r2SCAN meta-GGA run on BiGe2HfO8 (space group I-4m2) finished: Bi 6s electron count per atom (filled states) = 1.5, occupied Bi 6s band center relative to the Fermi level = -8.54 eV, Bi 6p electron count per atom (filled states) = 1.1, occupied Bi 6p band center relative to the Fermi level = -5.07 eV, Hf 5d electron count per atom (filled states) = 1.6, occupied Hf 5d band center relative to the Fermi level = -4.34 eV
r2SCAN meta-GGA run on Y2ZrPt2 (space group P4/mbm) finished: imaginary dielectric function ε_2 (interband only) at 0.5 eV = 53, imaginary dielectric function ε_2 (interband only) at 0.75 eV = 37, imaginary dielectric function ε_2 (interband only) at 1 eV = 40, imaginary dielectric function ε_2 (interband only) at 1.25 eV = 27, imaginary dielectric function ε_2 (interband only) at 1.5 eV = 23, imaginary dielectric function ε_2 (interband only) at 2 eV = 20
r2SCAN+rVV10 run on CuO8Pd3 (space group C2/m) finished: ΔH_f = -0.4 eV/atom
r2SCAN meta-GGA run on Sr2Al3Ge (space group P-6m2) finished: modulus of rigidity = 32.2 GPa, Young's modulus = 78.3 GPa, Poisson ratio (ν) = 0.22, mass density = 3.38 g/cc, bulk modulus = 44.3 GPa, universal anisotropy index A^U = 0.21
r2SCAN+rVV10 run on LiNp2Te6Tl3 (space group C2/m) finished: ⟨V_Bader⟩(Li) = 4.5 Å^3, ⟨V_Bader⟩(Tl) = 31.9 Å^3, ⟨V_Bader⟩(Np) = 22.4 Å^3, ⟨V_Bader⟩(Te) = 43.4 Å^3
r2SCAN+rVV10 run on Ba2HfMnTe5 (space group Cmc2_1) finished: electron effective mass m_n* (density of states) = 0.75 m₀, N_c at room temperature = 1.6e+19 cm^-3, energy of the next same-spin conduction band above the lowest conduction band = 0.16 eV, m_h* = 1.2 m₀, hole density-of-states effective mass = 1.4 m₀, effective density of states in the valence band at room temperature = 4e+19 cm^-3
r2SCAN meta-GGA run on Ca2Ir3Ti (space group P6_3/mmc) finished: ε_1 at 633 nm = 0.72, absorptive part ε_2 of the complex permittivity for 633 nm light = 26
r2SCAN meta-GGA run on GaLa6Sn (space group P4/mmm) finished: V/N = 31 A^3/atom
r2SCAN+rVV10 shifted to the HSE06 gap run on Cs2Hg2STe2 (space group C2/m) finished: index of refraction along b at a wavelength of 589 nm = 2.79, n(589 nm, E ⊥ ab) = 2.76, refractive index for 589 nm light polarised parallel to the a-axis = 3.26
r2SCAN meta-GGA run on AuSr8Zn2 (space group P-1) finished: ΔH_f = -0.2 eV/atom
HSE06 hybrid DFT run on Cs2Sb4O11 (space group C2/m) finished: computed E_g^dir = 3.84 eV, bandgap calculated with spin–orbit coupling (SOC) = 3.81 eV, computed SOC-corrected minimum direct gap = 3.84 eV
HSE06 hybrid DFT run on Ag4Br3I (space group I-42m) finished: computed E_g^dir = 2.39 eV, bandgap calculated with spin–orbit coupling (SOC) = 2.24 eV, computed SOC-corrected minimum direct gap = 2.24 eV; vs experiment: AgBr0.75I0.25 (alloy, Fm-3m): band gap 2.45 eV (4.2 K, analysis of the indirect optical absorption edge)
r2SCAN meta-GGA run on Ca3Cu7Ga2 (space group R-3m) finished: absorption cross section per unit volume of a small sphere in water from 400 to 700 nm = 27 μm²/μm³, absorption cross section per unit volume of a small sphere in water from 700 to 1350 nm = 3.6 μm²/μm³
r2SCAN+rVV10 run on LaRbTe4 (space group P4/nbm) finished: distance to the convex hull = 0.0 meV atom⁻¹, cohesive energy = 3.71 eV/atom, mass density = 5.46 g/cc, formation energy per atom including spin-orbit coupling = -1.190 eV/atom
r2SCAN meta-GGA run on Al3Ga2PtSc3 (space group P-62m) finished: bulk elastic modulus = 110 GPa
r2SCAN meta-GGA run on YS2 (yttrium disulfide) (space group P2_1/c) finished: ΔH_f = -2.0 eV/atom
r2SCAN+rVV10 run on Ba4Se3Cl (space group I4/mmm) finished: d_NN(Ba–Se) = 3.22 angstrom, d_NN(Ba–Cl) = 3.26 angstrom
r2SCAN+rVV10 run on Cl3S8Sb (space group P-1) finished: shortest S–S bond length = 2.05 angstrom, d_NN(Sb–Cl) = 2.39 angstrom
r2SCAN+U run on BiCrO6Os (space group P-31c) finished: DOS(E_F) (with SOC) = 0.25 per eV per atom
r2SCAN shifted to the HSE06 gap run on MgCr2O7 (magnesium dichromate) (space group P2_1) finished: n(589 nm) nearly ⊥ bc = 2.12, refractive index (589 nm, 6° from c) = 2.13, index of refraction along b at a wavelength of 589 nm = 2.17
r2SCAN+U run on F6NiZr (space group Fm-3m) finished: electron band mass = 45.00 m₀
r2SCAN+rVV10 run on CaP2Sn2 (space group P6_3/mmc) finished: Sn 5s electron count per atom (filled states) = 1.7, occupied Sn 5s band center relative to the valence band maximum = -6.39 eV, Sn 5p electron count per atom (filled states) = 2.0, P 3p electron count per atom (filled states) = 4.1, occupied P 3p band center relative to the valence band maximum = -3.29 eV
r2SCAN meta-GGA run on AuMg2Pd (space group P4/mmm) finished: DOS(E_F) (with SOC) = 0.30 per eV per atom
r2SCAN meta-GGA run on Ba2CoN2 (space group C2/m) finished: distance to the convex hull = 45 meV atom⁻¹, cohesive energy = 4.23 eV/atom, mass density = 5.88 g/cc